First-principles data

α-PbO in P4/nmm, #129, ε_[100] = -0.8%, uniaxial | CAM-B3LYP | computed lowest direct band-gap energy E_dir: 5.915 eV [observed: unstrained PbO (P4/nmm): smallest direct gap 2.84 eV (300 K, optical absorption)]
monoclinic magnesium copper indium sulfide MgCu2In2S5 in Cm, #8 | HSE06 | computed band gap: 1.30 eV
CoPdCu2N in P4/mmm, -4.5% biaxial strain in the (001) plane | AM05 | atomic volume: 10.3 Å³ per atom
tetragonal ordered Ta2.5Nb0.5C2 in P4/m, #83 | PBEsol | atomic volume: 11.8 Å³ per atom
L12 Ir3Nb | r2SCAN+D3(BJ)-ATM | density of electronic states g(E) within roughly 0.2 eV on either side of the Fermi level: 0.343 states/eV per atom | avg. Fermi velocity v_F: 6.614 10⁵ m/s
tetragonal barium scandium gallium telluride BaScGaTe4 in P-42m, #111 | r2SCAN | atomic volume: 37.3 Å³ per atom
monoclinic scandium silver selenide ScAgSe2 in C2/m, #12 | r2SCAN+rVV10 | directionally averaged hole effective mass (harmonic mean): 0.324 mₑ
Si5C in I-4m2, +0.75% biaxial strain in the (001) plane | LDA | density of electronic states g(E) within roughly 0.2 eV on either side of the Fermi level: 0.048 states/eV per atom
trigonal B3PAsSb in P3m1, #156 | PET-OMAD-S (machine-learned potential) (remark: without LO-TO splitting) | top zone-centre optical mode: 768 1/cm
monoclinic Sr2AsBr in C2/m, #12 | PBEsol | atomic volume: 31.9 Å³ per atom
monoclinic KSbO2 in C2/c, #15 | PBEsol | formation energy per atom: -1.55 eV per atom
cubic cadmium tin oxide Cd6SnO8 in Fm-3m, #225 | r2SCAN (remark: without LO-TO splitting) | top zone-centre optical mode: 550 1/cm
NbIrCo in P63/mmc, +3.6% uniaxial strain along [11-20], other dimensions held | r2SCAN (remark: without LO-TO splitting) | top zone-centre optical mode: 231 1/cm
cubic rubidium cadmium iridium hydride RbCdIrH6 in F-43m, #216 | BLYP+D3(BJ)+SOC | lowest ω_opt(Γ) (< 0 if imaginary): -31.76 1/cm
rhombohedral Zn3Hg2S2Te3 in R3m, #160, +0.5% (10-10) biaxial strain | PBEsol | atomic volume: 26.9 Å³ per atom
baddeleyite-type TiO2 in P21/c, #14, +1.5% (001) biaxial strain | r2SCAN (remark: without LO-TO splitting) | top zone-centre optical mode: 772 1/cm [observed: unstrained TiO2 (rutile, P42/mnm): highest zone-centre phonon 826 cm⁻¹ (Raman-active B2g mode)]